Crystal, Space group, measured, Functional, Result
FeTi2O5, Cmcm, volume = 11.62 Å³/atom (diffraction), HSE06, volume 11.5 A^3/atom
monoclinic Y4Ga2O, P2_1/m, -, r2SCAN, ΔE_f -1.33 eV atom⁻¹